beta-AuCd by PET-MAD-S 1.6 (machine-learned potential) → mean atomic volume 19 A^3/atom; vs experiment: volume 18.30 Å³/atom (diffraction)
spinel tin nitride (Fd-3m), external pressure of 6 GPa by PET-MAD-S 1.6+D3(BJ) (machine-learned potential) → mean atomic volume 13 A^3/atom
LiAgH2O2 (Pm) by PBE+D3(BJ) → mean atomic volume 11 A^3/atom
indium monotelluride (P6_3/mmc) by PBE+D3(BJ) → mean atomic volume 35 A^3/atom; vs experiment: InTe (Fm-3m): volume 29.22 Å³/atom (diffraction)
delta-tungsten mononitride (P-6m2) by PW91 → mean atomic volume 10 A^3/atom; vs experiment: volume 10.23 Å³/atom (diffraction)
MnCoAsBr (P3m1), at 4 GPa by GGA-PBEsol → mean atomic volume 15 A^3/atom
Al2GaP2As (P3m1) by PET-OMat-S (machine-learned potential) → mean atomic volume 22 A^3/atom
SnGeC3 (Cm) by GGA-PBEsol → mean atomic volume 12 A^3/atom
NaLiNb2Se6 (R32), at 6 GPa by GGA-PBE → mean atomic volume 22 A^3/atom
Zn2InGaO5 (P6_3/mmc), ε_biax = -1.5% in the (0001) plane by GGA-PBEsol → mean atomic volume 12 A^3/atom
CdCl2-type cadmium bromide (R-3m) by SevenNet-0+D3(BJ) (machine-learned potential) → mean atomic volume 29 A^3/atom
Ti2CN (Pmmn), +0.8% [100] uniaxial strain by GGA-PBEsol → mean atomic volume 10 A^3/atom
AgCuAs2S2 (Pmn2_1), -1.5% [100] uniaxial strain by PBE+D3 → mean atomic volume 21 A^3/atom
HfCrFe2 (P4/mmm), -2.4% [001] uniaxial strain by GGA-PBEsol → mean atomic volume 13 A^3/atom
La2FeZrS6 (Fm-3m) by SevenNet-0 (machine-learned potential) → mean atomic volume 21 A^3/atom
ScGa2Al2N5 (R3m), external pressure of 10 GPa by SCAN → mean atomic volume 11 A^3/atom